[QSGW with the vertex] ZrAuIn (#216): band gap by QSGW with the vertex = 0.54 eV, least direct gap by QSGW with the vertex = 0.63 eV
[QSGW with the vertex] ZnBeO2 (I-42d): band gap by QSGW with the vertex = 6.20 eV, least direct gap by QSGW with the vertex = 6.20 eV
[QSGW with the vertex] hexagonal CdTe: band gap by QSGW with the vertex = 1.94 eV, least direct gap by QSGW with the vertex = 1.94 eV; vs experiment: CdTe (P63mc): band gap 1.47 eV (film, UV-Vis absorption); CdTe (wurtzite, P63mc): band gap 1.53 eV (nanostructure, micro-photoluminescence)
[QSGW with the vertex] Cd4TeSe3 (#25): band gap by QSGW with the vertex = 1.72 eV, least direct gap by QSGW with the vertex = 1.72 eV
[QSGW with the vertex] LiBC (#194): band gap by QSGW with the vertex = 1.85 eV, least direct gap by QSGW with the vertex = 2.18 eV
[QSGW with the vertex] Ag2HgGeTeSe3 (#8): band gap by QSGW with the vertex = 0.50 eV, least direct gap by QSGW with the vertex = 0.50 eV
[QSGW with the vertex] Hg2BeTe3 (#36): band gap by QSGW with the vertex = 1.46 eV, least direct gap by QSGW with the vertex = 1.46 eV
[QSGW with the vertex] KZnSb (#194): band gap by QSGW with the vertex = 1.62 eV, least direct gap by QSGW with the vertex = 1.62 eV
[QSGW with the vertex] MgCdSi2As4 (#82): band gap by QSGW with the vertex = 2.21 eV, least direct gap by QSGW with the vertex = 2.23 eV
[QSGW with the vertex] CsLaCdSe3 (#63): band gap by QSGW with the vertex = 3.86 eV, least direct gap by QSGW with the vertex = 3.86 eV
[QSGW with the vertex] MgZnSeS (#156): band gap by QSGW with the vertex = 3.81 eV, least direct gap by QSGW with the vertex = 3.81 eV
[QSGW with the vertex] rhombohedral Sb2Te3 (#166): band gap by QSGW with the vertex = 0.49 eV, least direct gap by QSGW with the vertex = 0.49 eV; vs experiment: band gap 0.3 eV (300 K)